r2SCAN predicts that ordered W₀.₇₅Mo₀.₂₅Ge₀.₂₅Si₁.₇₅ in Cm (+1.2% biaxial strain parallel to (001)) has a unit-cell edge length a of 12.62 Å, a cell length b of 3.264 Å, a c lattice constant of 8.463 Å, a density ρ of 9.130 g cm⁻³, an average nearest-neighbor distance of 2.591 Å and a minimum first-shell distance around W of 2.595 Å.
PBEsol gives LiNbO3-type MnSnO₃ a unit-cell edge length a of 5.368 Å, a c lattice constant of 14.09 Å, a density ρ of 6.282 g cm⁻³ and an average nearest-neighbor distance of 2.062 Å.
PBE predicts that La₃Fe₂NiZn in Amm2 has a unit-cell edge length a of 13.24 Å, a cell length b of 4.478 Å and a c lattice constant of 10.26 Å.
r2SCAN predicts that CdSnSi2O6 in C2/c (+2.4% biaxial strain in the (001) plane) has a unit-cell edge length a of 10.92 Å, a cell length b of 9.409 Å, a c lattice constant of 5.396 Å, a density ρ of 4.779 g cm⁻³, an average nearest-neighbor distance of 1.753 Å and a minimum first-shell distance around Cd of 2.240 Å.
r2SCAN+rVV10 gives WMo3S8 in Pmm2 (+3% biaxial strain in the (010) plane) a unit-cell edge length a of 3.270 Å, a cell length b of 12.28 Å, a c lattice constant of 5.664 Å, a density ρ of 5.319 g cm⁻³, an average nearest-neighbor distance of 2.426 Å and a minimum first-shell distance around Mo of 2.428 Å.
PBE+U gives Cu2MnF8 in P21/c a unit-cell edge length a of 5.484 Å, a cell length b of 4.639 Å, a c lattice constant of 10.96 Å and an angle β between the conventional lattice vectors a and c of 106.0 deg.
r2SCAN predicts that PbSi₄Ge₅ in I4̄m2 (-2% biaxial strain parallel to (001)) has a unit-cell edge length a of 3.930 Å, a c lattice constant of 29.11 Å, a density ρ of 5.043 g cm⁻³, an average nearest-neighbor distance of 2.421 Å, a minimum first-shell distance around Si of 2.387 Å and a longest Si bond length in the first coordination shell of 2.408 Å.
PBEsol predicts that ordered CdS₀.₂Se₀.₈ in R3m (+3% biaxial strain parallel to (001)) has a unit-cell edge length a of 4.397 Å, a c lattice constant of 50.94 Å, a density ρ of 5.316 g cm⁻³, an average nearest-neighbor distance of 2.621 Å, a minimum first-shell distance around S of 2.536 Å and a longest S bond length in the first coordination shell of 2.619 Å.
PBE gives Sr₂MgReO₆ in Fm3̄m a unit-cell edge length a of 7.957 Å, a density ρ of 6.351 g cm⁻³ and an average nearest-neighbor distance of 2.115 Å.
PBE gives tetragonal Ta in P4₂/mnm (+1% biaxial strain parallel to (001)) a unit-cell edge length a of 10.35 Å, a c lattice constant of 5.287 Å, a density ρ of 15.93 g cm⁻³, an average nearest-neighbor distance of 2.744 Å, a minimum first-shell distance around Ta of 2.639 Å and a longest Ta bond length in the first coordination shell of 3.394 Å. In the lab, unstrained Ta (tetragonal beta-uranium type, P42/mnm) shows a = 10.194, c = 5.313 Å (X-ray diffraction). In the lab, unstrained Ta (β, P42/mnm) shows a density of 16.326 g/cm³.
r2SCAN+D3(BJ) predicts that BiAlSb2Te6 in R3m has a unit-cell edge length a of 4.224 Å, a c lattice constant of 61.74 Å, a density ρ of 6.502 g cm⁻³, an average nearest-neighbor distance of 2.967 Å, a minimum first-shell distance around Al of 2.773 Å and a longest Al bond length in the first coordination shell of 2.990 Å.
PBE gives GaAlBN₃ in P3m1 a unit-cell edge length a of 2.993 Å, a c lattice constant of 14.67 Å, a density ρ of 4.365 g cm⁻³, an average nearest-neighbor distance of 1.742 Å, a minimum first-shell distance around N of 1.515 Å and a longest N bond length in the first coordination shell of 1.961 Å.
PBEsol predicts that GaB₄N₃P₂ in R3m (+2% biaxial strain parallel to (0001)) has a unit-cell edge length a of 3.020 Å, a c lattice constant of 36.53 Å, a density ρ of 3.745 g cm⁻³, an average nearest-neighbor distance of 1.678 Å, a minimum first-shell distance around Ga of 1.900 Å and a longest Ga bond length in the first coordination shell of 1.900 Å.
PBEsol gives YSc3In3N7 in R3m a unit-cell edge length a of 3.274 Å, a c lattice constant of 55.27 Å, a density ρ of 6.469 g cm⁻³ and an average nearest-neighbor distance of 2.285 Å.
PBEsol predicts that In8GeSiO16 in P-1 (at 2 GPa) has a unit-cell edge length a of 6.373 Å, a cell length b of 6.583 Å, a c lattice constant of 8.309 Å, a density ρ of 6.387 g cm⁻³, an average nearest-neighbor distance of 1.970 Å and a minimum first-shell distance around O of 1.743 Å.
PBE+U predicts that Pr2Mn3Sb3O14 in C2/m has a unit-cell edge length a of 12.50 Å, a cell length b of 7.466 Å, a c lattice constant of 7.374 Å and an angle β between the conventional lattice vectors a and c of 124.3 deg.
PBEsol predicts that an atomically thin sheet of GeTe has a unit-cell edge length a of 3.999 Å, a cell length b of 10.20 Å, an average nearest-neighbor distance of 2.750 Å and a distance between the outermost atomic planes of 3.436 Å.
r2SCAN predicts that In2Ga3Al3N8 in Pm has a unit-cell edge length a of 5.605 Å, a cell length b of 3.238 Å, a c lattice constant of 10.61 Å, a density ρ of 5.451 g cm⁻³, an average nearest-neighbor distance of 1.931 Å and an angle β between the conventional lattice vectors a and c of 90.02 deg.
PBE predicts that ordered In₀.₅Al₀.₅P in R3m has a unit-cell edge length a of 4.050 Å, a c lattice constant of 79.57 Å, a density ρ of 3.593 g cm⁻³, an average nearest-neighbor distance of 2.443 Å, a minimum first-shell distance around In of 2.525 Å and a longest In bond length in the first coordination shell of 2.583 Å.
PBE predicts that ordered AlIn₀.₅Ga₀.₅O₃ in R3 (+1% biaxial strain parallel to (0001)) has a unit-cell edge length a of 5.120 Å, a c lattice constant of 13.41 Å, a density ρ of 5.474 g cm⁻³, an average nearest-neighbor distance of 1.937 Å, a minimum first-shell distance around Al of 1.899 Å and a longest Al bond length in the first coordination shell of 2.023 Å.
PBEsol gives Zr₂CN in R3̄m (+0.75% biaxial strain parallel to (0001)) a unit-cell edge length a of 3.288 Å, a c lattice constant of 15.92 Å, a density ρ of 6.965 g cm⁻³, an average nearest-neighbor distance of 2.314 Å, a minimum first-shell distance around C of 2.311 Å and a longest C bond length in the first coordination shell of 2.311 Å.
PBEsol predicts that CaMnSSe in Cm has a unit-cell edge length a of 6.768 Å, a cell length b of 3.879 Å, a c lattice constant of 6.670 Å, a density ρ of 4.158 g cm⁻³, an average nearest-neighbor distance of 2.665 Å and an angle β between the conventional lattice vectors a and c of 110.0 deg.
PBE+D3(BJ) predicts that InSbSeTe2 in R3m (-3% biaxial strain in the (0001) plane) has a unit-cell edge length a of 4.061 Å, a c lattice constant of 29.69 Å, a density ρ of 6.706 g cm⁻³, an average nearest-neighbor distance of 2.904 Å, a minimum first-shell distance around In of 2.856 Å and a longest In bond length in the first coordination shell of 2.906 Å.
PBE+U gives CdHgV₂O₇ in Ima2 a unit-cell edge length a of 7.025 Å, a cell length b of 10.26 Å and a c lattice constant of 7.481 Å.
PBEsol gives VCo₂Ge in Fm3̄m (at 12 GPa) a unit-cell edge length a of 5.599 Å, a density ρ of 9.134 g cm⁻³, an average nearest-neighbor distance of 2.425 Å, a minimum first-shell distance around Ge of 2.425 Å, a longest Ge bond length in the first coordination shell of 2.425 Å and a change in cell volume of -4.729 %.
PBEsol gives Au₂CuSn₃ in C2/m (uniaxially strained by -2% along [010]) a unit-cell edge length a of 22.50 Å, a cell length b of 4.177 Å, a c lattice constant of 5.370 Å, a density ρ of 10.71 g cm⁻³, an average nearest-neighbor distance of 2.702 Å and a minimum first-shell distance around Cu of 2.680 Å.
PBE gives ordered Ge₀.₅Si₀.₅O₂ in P2₁ a unit-cell edge length a of 5.079 Å, a cell length b of 5.116 Å, a c lattice constant of 7.145 Å, a density ρ of 2.947 g cm⁻³, an average nearest-neighbor distance of 1.673 Å and an angle β between the conventional lattice vectors a and c of 90.27 deg.
PBE+D3(BJ) gives InTe in C2/m a unit-cell edge length a of 12.39 Å, a cell length b of 4.454 Å, a c lattice constant of 4.713 Å, a density ρ of 6.595 g cm⁻³, an average nearest-neighbor distance of 2.880 Å and an angle β between the conventional lattice vectors a and c of 110.2 deg. In the lab, InTe (tetragonal, I4/mcm) shows a density of 6.29 g/cm³.
PBEsol predicts that ordered Sn₀.₅Si₀.₂₅Ge₀.₂₅O₂ in Pmmm has a unit-cell edge length a of 3.009 Å, a cell length b of 6.415 Å, a c lattice constant of 6.536 Å, a density ρ of 6.136 g cm⁻³ and an average nearest-neighbor distance of 1.906 Å.
PBEsol gives In4GaP2As3 in R3m (+1% biaxial strain in the (11-20) plane) a unit-cell edge length a of 4.207 Å, a c lattice constant of 51.88 Å, a density ρ of 5.153 g cm⁻³, an average nearest-neighbor distance of 2.552 Å, a minimum first-shell distance around P of 2.501 Å and a longest P bond length in the first coordination shell of 2.572 Å.
PBEsol gives Rb₂Zn₃GeAs₄ in C222 (+1% biaxial strain parallel to (001)) a unit-cell edge length a of 5.813 Å, a cell length b of 14.70 Å, a c lattice constant of 5.701 Å, a density ρ of 5.040 g cm⁻³, an average nearest-neighbor distance of 2.730 Å and a minimum first-shell distance around Zn of 2.548 Å.
PBE gives ordered In₀.₇₅Ga₀.₂₅S in I422 (at 0.5 GPa) a unit-cell edge length a of 7.711 Å, a c lattice constant of 6.597 Å, a density ρ of 4.592 g cm⁻³, an average nearest-neighbor distance of 2.704 Å and a mean bond length between the S site and its 2 nearest neighbours of 2.507 Å.